{"formula": "rock-salt MgSe", "xc": "HSE06 hybrid DFT", "calculated direct gap Eg^dir [eV]": 3.59, "measured": "MgSe (zincblende, F-43m): band gap 4.0 eV"}
{"formula": "GeIn4S4", "sg": "Pa-3, No. 205", "xc": "HSEsol", "calculated direct gap Eg^dir [eV]": 2.07, "ρ [g/cm3]": 4.89, "energy relative to competing phases [meV atom⁻¹]": -16}
{"formula": "K4As2Se5", "sg": "P21/c", "xc": "HSE06 hybrid DFT", "calculated direct gap Eg^dir [eV]": 2.09, "calculated Eg (with SOC) [eV]": 2.04}
{"formula": "Ag2Ga2SSe3", "sg": "C2, No. 5", "xc": "r2SCANh", "calculated direct gap Eg^dir [eV]": 1.68, "calculated Eg (with SOC) [eV]": 1.65, "ρ [g/cm3]": 5.43, "energy relative to competing phases [meV atom⁻¹]": 2}
{"formula": "CaMnO3", "sg": "Pnma", "xc": "r2SCANh", "calculated direct gap Eg^dir [eV]": 2.44, "ρ [g/cm3]": 4.68, "energy relative to competing phases [meV atom⁻¹]": 9, "measured": "optical gap 1.55 eV (at room temperature, from the onset of optical conductivity)"}
{"formula": "La3LiMnO7", "sg": "P21/m, No. 11", "xc": "r2SCAN+U", "calculated direct gap Eg^dir [eV]": 3.12}
{"formula": "HfSe4Te", "sg": "P2/m, No. 10", "xc": "r2SCAN+rVV10", "calculated direct gap Eg^dir [eV]": 0.95}
{"formula": "Ga2InN3", "sg": "Cmc21, No. 36", "xc": "r2SCANh", "calculated direct gap Eg^dir [eV]": 2.10, "calculated Eg (with SOC) [eV]": 2.09, "ρ [g/cm3]": 6.56, "energy relative to competing phases [meV atom⁻¹]": 12}